Li2SiO3 [Cmc21], +3.6% uniaxial strain along [010], other dimensions held
functional: GGA-PBEsol
wavenumber of the lowest-lying optical phonon at the Brillouin zone centre (negative if imaginary): 199.9 1/cm
one-third of the trace of the high-frequency dielectric tensor: 2.698
directionally averaged long-wavelength refractive index: 1.643
expt.: unstrained Li2SiO3 (Cmc21): refractive index 1.61 (at 589 nm, greatest principal value)

C6N4 [P21/c], -0.8% biaxial strain in the (010) plane
functional: r2SCAN+D3(BJ)
m_e*: 1.37 m₀

beta-InSe
functional: rev-vdW-DF2
calculated energy gap: 0.22 eV
expt.: band gap 1.28 eV

AlB₂N₂Sb [No. 156]
functional: BLYP
D(E) averaged from about 0.2 eV below to about 0.2 eV above E_F: 0.164 states/eV per atom